Simulation summary

YFe3 (R-3m, No. 166) | revTPSS | spin moment of Y: 0.27 μB | spin moment of Fe: 2.22 μB; vs experimental value: ordered moment 1.77 μB (polycrystal, for Fe, 2 K, mean over Fe sites)
hexagonal close-packed yttrium | PBEsol | spin moment of Y: 0.00 μB
C15 YFe2 (Fd-3m, No. 227) | r2SCANh | spin moment of Y: 0.69 μB | spin moment of Fe: 2.90 μB; vs experimental value: ordered moment 1.77 μB (MgCu2 type, for Fe)